Calculated properties

With SevenNet-0 (machine-learned potential), we obtain for orthorhombic AuCuSn₂ (#44) an E_f of -0.11 eV per atom.

Calculations on CsKCrO3 (Cmce) with PBE+U yield an E_f of -1.95 eV per atom.

Calculations on InGa2N3 (I-4m2) with PBE yield a harmonic mean of the directional hole effective masses of 0.169 m_0.

With MACE-MPA-0 (machine-learned potential), we obtain for triclinic MgTiS₃ (#1) an E_f of -1.23 eV per atom.

Calculations on trigonal AgCu₅Cl₆ (#156) with LDA yield an elastic constant C13 of 62.10 GPa, an elastic constant C33 of 111.6 GPa, an elastic constant C44 of 9.21 GPa, a ν_VRH of 0.427, a longitudinal wave velocity of the polycrystalline aggregate of 4.123 km/s and a polycrystalline transverse sound velocity of 1.473 km/s.

With PBEsol, we obtain for monoclinic ZrVSe₄ (#7) a volume of 21.2 Å³ per atom.

With PBEsol, we obtain for PtAg3 (Pm-3m) an E_f of 0.01 eV per atom.

Calculations on hexagonal K₅NiP₂ (#194) with PBE yield an a of 5.661 Å and a lattice parameter c of 18.32 Å.

Calculations on cubic CaTaO₃ (#221) (fixed SrTaO₃ cell) with PBEsol yield a bulk modulus B of 180 GPa.

Calculations on tetragonal Ba₂TiNbO₆ (#123) (-2% [100] uniaxial strain) with vdW-DF-cx yield a N(EF) of 0.195 states/eV per atom, a strain energy of 5.035 meV per atom and an applied uniaxial stress (σ > 0 for tension) of -6.434 GPa.

With PBE+D3(BJ), we obtain for hexagonal SbTaP₂I₂ (#187) (P = 1 GPa) a relative volume variation of -2.612 %.

Calculations on trigonal Mo₄S₇Se (#156) ((0001) plane strained biaxially by -0.5%) with GFN1-xTB (tight binding) (remark: doubtful: it relaxed to a cell whose proportions differ from the given one's by over 8%) yield a volume of 18.0 Å³ per atom.

With HSE06, we obtain for an isolated sheet of Sn₄Se₄TeS₃ a VBM depth below vacuum of 6.43 eV.

With PBEsol, we obtain for wurtzite AlSb (P63mc) (+1% biaxial strain in the (11-20) plane) (remark: doubtful) a relative permittivity εr (electronic contribution, averaged over directions) of 11.84 and an orientationally averaged refractive index in the long-wavelength limit of 3.441. In the lab, unstrained AlSb (F-43m) shows an electronic permittivity of 10.24 and a refractive index of 3.2 (optical region).

With PBE+D3(BJ), we obtain for rhombohedral NbReS₂Se₂ (#160) (P = 3 GPa) a density of states N(E) averaged over approximately EF ± 0.2 eV of 0.505 states/eV per atom.

Calculations on Mg4GaSb (R-3m) with PET-OMAD-S (machine-learned potential) (remark: without LO-TO splitting) yield a highest-frequency Γ mode without LO–TO splitting of 258 cm^-1.